First-principles data

With PBEsol ΔSCF on r2SCAN+rVV10 geometries, we obtain for a surface Ru atom (bonded to 9 Ru, and to O of the adsorbate; level with the adsorbate-free surface's top heavy atom; one of 2 alike) beside intact adsorbed acetylacetone (enol) on clean (0001) surface of ruthenium (coverage 0.99 per nm²) (remark: its lab check passed, but had no case like this) a core-level Ru 3d5/2 binding energy (from the Fermi level, calibrated to one measured line) of 279.84 eV and a core-level Ru 3d5/2 binding-energy shift (relative to the substrate's own line) of -0.15 eV.

Calculations on the gas-phase reaction PdCp(allyl) + NH3 → Pd(allyl)(NH2) + CpH with transition-state theory on PBE0-D3(BJ) (remark: not checked against measurements; the saddle lies below the separated products; the barrier from the reactants' complex may be much higher) yield a log10 of the rate per molecule in s⁻¹ under 100 Pa of the co-reactant (200 °C) of -6.2, a log10 of the rate per molecule in s⁻¹ under 100 Pa of the co-reactant (300 °C) of -4.7 and a log10 of the rate per molecule in s⁻¹ under 100 Pa of the co-reactant (400 °C) of -3.6.

With LC-ωPBE-D3(BJ)/SMD//B3LYP-D4 with no outer waters, we obtain for the aqueous conversion of [Co(C2O4)(H2O)4]⁺ (octahedral, singlet, ligand bound by 2 carboxyl O) to [Co(C2HO4)(OH)(H2O)3]⁺ (octahedral, quintet, ligand bound by 2 carboxyl O, protonated at carboxyl O) (balanced by liquid water; ligand, in any protonation state: oxalate) (remark: not checked against measurements) a standard Gibbs energy change at 25 °C of 47.8 kJ/mol.

With PBEsol + Landauer transport, we obtain for the fcc Rh(111) / 2 atomic planes of bcc Ta(110) / fcc Rh(111) junction (listed from the bottom up, matched at 11:9:11 surface cells, strained by up to 0.4%, each crystal's close-packed rows turned from the last one's by 5° then 5°, the two leads aligned) (remark: the same calculation in r2SCAN missed its lab check on sharp joins of pure metals; an idealized interface) a specific resistance of 1.38 fΩ m², a mean electron reflection probability of 75.1 % and a Landauer conductance per area of 0.5460 ×10¹⁵ S/m².

With HSE06 on r2SCAN geometries, we obtain for an O atom (bonded to 2 In and 1 Ga; 3.29 Å from the defect) at interstitial H (charge -1; as a hydroxyl; nearest metals In at 2.6 Å, In at 2.7 Å, Ga at 2.9 Å, Ga at 3.0 Å and Ga at 3.2 Å) in non-crystalline In-Ga oxide of metal composition In:Ga = 1:2 (remark: such values missed their lab check; a learned potential made the glass; metals trap two of the electrons, and in HSE06 such forms are almost never as stable as charge +1; includes a lasting rearrangement of the glass) a quadrupole coupling C_Q of ¹⁷O of 6.18 MHz.

Calculations on H solute at the bcc Mo Σ13 (431)[-111] STGB (interstitial, 0.99 solute atoms per nm²) with LAK + Landauer transport (remark: the same calculation in r2SCAN missed its lab check on pure metals' clean boundaries; may not be converged) yield a specific resistance added to the clean boundary's of -0.021 fΩ m², a specific resistance of 0.841 fΩ m², a mean electron reflection probability of 49.0 % and a Landauer conductance per area of 0.5818 ×10¹⁵ S/m².

With r2SCAN on HSE06 geometries, we obtain for the H(i)-Zn(Ga) complex in monoclinic IGZO (P2/m) (Ga and Zn ordered in rows, charge +1, spin 1/2, about C1 symmetry, nucleus: Ga with 5 O at 1.85 to 2.14 Å, 1.94 Å from the atom with the most spin) a quadrupole coupling eQVzz/h of ⁶⁹Ga of 12.8 MHz and a net spin on the atom (in its Voronoi cell) of -0.007 electrons.

With ωB97X-D3(BJ), we obtain for gaseous ScCl3 (name: scandium trichloride) a Hirshfeld charge on the Sc atom of 0.70 e and a Hirshfeld charge on each Cl atom of -0.23 e.

With r2SCAN meta-GGA, we obtain for an In atom (with a share of the trapped electrons; neighbours O at 2.17, 2.18, 2.18 and 2.28 Å; nearest metal Zn at 2.86 Å; 1.93 Å from the defect) at an O vacancy (charge 0; the missing O was bonded to 2 In and 2 Zn; nearest metals Zn at 1.6 Å, Zn at 1.8 Å, In at 1.9 Å, In at 2.8 Å and Zn at 2.9 Å) in amorphous In-Zn oxide (In:Zn = 1:3) (remark: not checked against measurements; a learned potential made the glass; with the core hole its sign may differ) an initial-state In 1s binding-energy shift (relative to its element's mean in the defect-free film) of 0.57 eV and an initial-state In 1s binding-energy shift (relative to the same atom without the defect) of 0.35 eV.

With r2SCAN on HSE06 geometries, we obtain for P(Al) in corundum (aluminum oxide) (charge -1, spin 1/2, about C3 symmetry, nucleus: O with 3 Al at 1.78 to 1.88 Å, 2.62 Å from the atom with the most spin, mean of 3 alike) (remark: in a test radical the isotropic part was over 25% off the all-electron value) an isotropic ¹⁷O hyperfine coupling a of -19.4 MHz and an axial ¹⁷O hyperfine coupling b (A∥ = a + 2b) of -4.38 MHz.

With transition-state theory on optB88-vdW//r2SCAN+rVV10, we obtain for bis(ethylcyclopentadienyl)ruthenium adsorbed on a full inhibitor layer of CF3COOH (bound by CF3COOH + NH2* → C2O2F3* + NH3; 3.4 per nm²), less one molecule per cell, on a-Si3N4 surface bearing 4.3 NH2 groups and 4.3 NH groups per nm² (1.16 nm² cell) (remark: not checked against measurements; one patch of a glass that a learned potential made; the slab has a lower form; with estimated vibrations) a Arrhenius activation energy of molecular desorption (250 °C) of 1.01 eV, a log10 of the rate constant of molecular desorption in s⁻¹ (150 °C) of 6.2, a log10 of the rate constant of molecular desorption in s⁻¹ (250 °C) of 8.5 and a log10 of the rate constant of molecular desorption in s⁻¹ (350 °C) of 10.0.

Calculations on the process H2O2 + Si(GeH3)2(SiH3)(SiH2OH) → H2O + Si(GeH3)2(SiH3)(OSiH2OH) in the aqueous phase (undissociated molecules at 1 mol/L in pure water, no explicit solvent) with ωB97M-V/C-PCM//B3LYP-D4 (remark: checked against only a few measurements) yield a Gibbs energy of reaction at 25 °C of -502.3 kJ/mol.

With rev-vdW-DF2, we obtain for monoclinic heptascandium decachloride (C2/m) (remark: has imaginary modes; open d shells are described poorly without a U) a volume of 23.5 Å³/atom. As measured, it has a volume of 23.71 Å³/atom (diffraction).

Calculations on a Ga atom (neighbours O at 1.84, 1.86, 1.87 and 1.88 Å; nearest metal Ga at 3.09 Å; 3.85 Å from the defect) at an O vacancy (charge +1; the missing O was bonded to 3 Ga; nearest metals Ga at 1.7 Å, Ga at 2.7 Å, Ga at 2.7 Å, Ga at 3.2 Å and Ga at 3.3 Å) in non-crystalline In-Ga oxide of metal composition In:Ga = 1:5 with HSE06 on r2SCAN geometries (remark: not checked against measurements; a learned potential made the glass; this method's Ga and In couplings were 30 to 70% too small in two measured radicals; the isotropic part lacks core polarization; this form is never the stable one in HSE06) yield an isotropic ⁶⁹Ga hyperfine coupling of 35.3 MHz, a principal ⁶⁹Ga hyperfine value (smallest in size) of 34.1 MHz, a principal ⁶⁹Ga hyperfine value (middle in size) of 35.0 MHz and a principal ⁶⁹Ga hyperfine value (largest in size) of 36.9 MHz.

Calculations on an O atom (bonded to C, and to 2 Hf of the surface) of intact adsorbed MeCHO on am-HfO2 with a surface OH concentration of 6.7 per nm² (coverage 0.84 per nm²) with r2SCAN ΔSCF on r2SCAN+rVV10 geometries (remark: its lab check passed, but had no case like this; one small patch, and a learned potential made the glass; a bond of the surface opens) yield a core-level O 1s binding energy (from the vacuum level of the adsorbate-free surface, calibrated to one measured line) of 535.92 eV, a core-level O 1s binding-energy shift (relative to the substrate's own line) of 1.57 eV, an initial-state part of the O 1s shift (relative to the substrate's own line) of 0.85 eV and a final-state (screening) part of the O 1s shift (relative to the substrate's own line) of 0.72 eV.

Calculations on H migration by the interstitial mechanism in TaN (P-62m) (no tunneling, direction unspecified) with r2SCAN + harmonic transition-state theory (remark: not checked against measurements) yield a ratio of deuterium's diffusivity to hydrogen's (100 °C) of 0.76, a ratio of deuterium's diffusivity to hydrogen's (400 °C) of 0.77 and a ratio of deuterium's diffusivity to hydrogen's (800 °C) of 0.75.

With DLPNO-CCSD(T)/CBS//B3LYP-D4 plus ωB97M-V/SMD solvation with no outer waters, we obtain for the formation of [CrO3F]⁻ and H2O from [CrO3(OH)]⁻ and HF in aqueous media (remark: not checked against measurements, and ωB97M-V/SMD's mean absolute error on binding constants is 8.1 log units; a large T1 diagnostic) a log10 of the equilibrium constant at 25 °C of 5.4.

Calculations on the metal with the most spin at an O vacancy (charge +1) in amorphous In-Zn oxide (In:Zn = 1:5) with LAK on r2SCAN geometries (remark: not checked against measurements; a learned potential made the glass; the isotropic part lacks core polarization; such forms are almost never the stable ones; most sites may ionize in a larger cell) yield an isotropic ⁶⁷Zn hyperfine coupling (highest of 6 sites where that is Zn) of 337 MHz and a scatter (1σ) of the isotropic ⁶⁷Zn hyperfine coupling (over 6 sites where that is Zn) of 96 MHz.

Calculations on NiAl (CsCl prototype), Σ3 (111)[1-10] symmetric tilt grain boundary, P on Al site (one solute atom per 0.57 nm²) with r2SCAN meta-GGA (remark: not checked against measurements) yield a Rice-Wang change in the work of separation per solute atom (negative if embrittling) (solute at its most stable site on either fracture surface) of -1.24 eV, a change in the work of separation per area (solute at its most stable site on either fracture surface) of -0.35 J/m² and a free-surface segregation energy from a substitutional site in bulk NiAl (negative if bound) (solute at its most stable site on either fracture surface) of -1.85 eV.

With r2SCAN+rVV10//rev-vdW-DF2, we obtain for the reaction Rh(EtCp)(cod)* + O* → Rh(cyclo[CCH2CH2CHCHCH2CH2CH])(EtCp)* + OH* on Rh(211) (cod: 1,5-cyclooctadiene) (remark: the same calculation in rev-vdW-DF2 missed its lab check; the barrier may be far too high, as the path may not begin at the reactant's lowest pose; the slab's lower magnetic state isn't used) an activation barrier from the separately adsorbed reactants of 0.90 eV.

With rev-vdW-DF2//r2SCAN+rVV10, we obtain for the reaction La(Me2amd)* + 2 F* → La vacancy + LaF2(Me2amd)(g) (Me2amd = N,N'-dimethylacetamidinate) at a top La atom (originally bonded to 9 F) on (0001) facet of LaF3 (1.33 nm² cell) (remark: not checked against measurements) a desorption energy of the etch product of 4.79 eV.

With harmonic transition-state theory on rev-vdW-DF2, we obtain for the reaction Co(tmeda)(C2H4)Cl* → Co(tmeda)Cl* + C2H4* on Al/Co-terminated CoAl(110) (tmeda: tetramethylethylenediamine) (remark: this method missed its lab check on barriers) a log10 of the backward rate constant in s⁻¹ (300 °C, per site at unit coverages) of 3.3.

With HSE06 ΔSCF on r2SCAN+rVV10 geometries, we obtain for a surface Zn atom (bonded to 3 O, and to O of the adsorbate; 1.3 Å below the adsorbate-free surface's top heavy atom; Zn-O 1.96 to 2.00 Å, Zn-adsorbate O 1.93 Å) beside intact adsorbed acetic acid on (0001)-oriented wurtzite-phase ZnO, surface-hydroxylated to 5.6 bridging OH groups/nm² (coverage 0.92 per nm²) (remark: the slab has an unscreened polarization field; the slab's own field lowers the top's lines by roughly 0.2 eV against the substrate's; at best metastable, as a reacted form is lower; a bond of the surface opens) a core-level Zn 2p3/2 binding-energy shift (relative to the substrate's own line) of -0.16 eV.

Calculations on TaO(OH)3(H2O)2 + C3H4O4 = Ta(C3H2O4)(OH)3(H2O) + 2 H2O (aqueous) (ligand, in any protonation state: malonate) with r2SCAN-D4/SMD//B3LYP-D4 with 12 explicit outer waters (remark: not checked against measurements, and ωB97M-V/SMD's mean absolute error on binding constants is 1.8 log units) yield a log10 of the equilibrium constant at 25 °C of 4.9.